We ran GGA-PBE on RhSi [P21/c] (-1% biaxial strain in the (100) plane) and found that its strain energy Es is 3.254 meV/atom and its average in-plane stress (tensile positive) is -3.802 GPa.
We ran LDA on MgMnO2 [P3m1] and found that its magnetic moment is 1.23 μ_B/atom.
When an atomically thin sheet of ScFeCl6 (under an in-plane biaxial strain of +2%) is calculated with PW91 (remark: doubtful), the directionally averaged hole effective mass (harmonic mean) is 4.631 m0.
We ran PET-OMat-S (machine-learned potential) on hexagonal SiSe2 [P63/mmc, No. 194] (remark: doubtful: it includes the strain energy of another functional's geometry) and found that its ΔEf is 0.08 eV/atom. In the lab, SiSe2 (phase not stated) shows a formation enthalpy of -177.6 kJ/mol (single crystal, 298.15 K, fluorine combustion calorimetry).
We ran PET-OMat-S (machine-learned potential) on rock-salt ZnTe and found that its polycrystalline P-wave velocity is 3.737 km s⁻¹, its transverse sound velocity vt of the polycrystalline aggregate is 2.024 km s⁻¹ and its ΘD (elastic) is 232.6 K. When ZnTe (F-43m) is measured, the longitudinal speed of sound is 3.8 km/s (298 K). When ZnTe (zincblende, F-43m) is measured, the Debye temperature is 223 K (from elastic constants, low-temperature limit).
When cubic CsRbZrCl6 [F-43m, No. 216] (uniaxially strained by -0.8% along [110]) is calculated with PET-OMAD-S (machine-learned potential), the mean atomic volume is 29.7 Å³/atom.
When Sr2TiNbO6 [P4/mmm] is calculated with GGA-PBEsol, the mean atomic volume is 12.4 Å³/atom.
When orthorhombic TiSO5 [Pnma, No. 62] (+4.5% [100]/[001] shear strain) is calculated with LDA, the theoretical minimum vertical band gap is 2.061 eV.
We ran GGA-PBE on fluorite HfO2 and found that its ρ is 10.65 g/cm³, its ⟨dNN⟩ is 2.201 Å, its cell parameter a is 5.083 Å and its minimum Hf–neighbor distance d_min is 2.201 Å. As measured, it has a density of 10.43 g/cm³ (cubic) and a = 5.12 Å (fluorite).
When tetragonal Mn2Fe2CoNi3 [P4mm, No. 99] (under 10 GPa) is calculated with GGA-PBEsol, the mean atomic volume is 10.0 Å³/atom.
When tetragonal SrCaHfIrO6 [I-4, No. 82] (+2.25% [100] uniaxial strain, lateral dimensions fixed) is calculated with GGA-PBEsol, the DOS near EF (about ±0.2 eV) is 0.457 states/eV per atom, the spin polarisation in the vicinity of the Fermi level is -45.13 %, the max. atomic spin moment ms is 0.504 μB, the strain energy Es is 4.517 meV/atom and the stress along the uniaxial loading direction (positive for tension) is 5.444 GPa.
We ran r2SCAN+D3(BJ) on H2CdO2 [P-3m1] (+0.5% biaxial strain in the (0001) plane) and found that its mean atomic volume is 9.8 Å³/atom. Experimentally, unstrained H2CdO2 (Cm) has a volume of 9.85 Å³/atom (diffraction).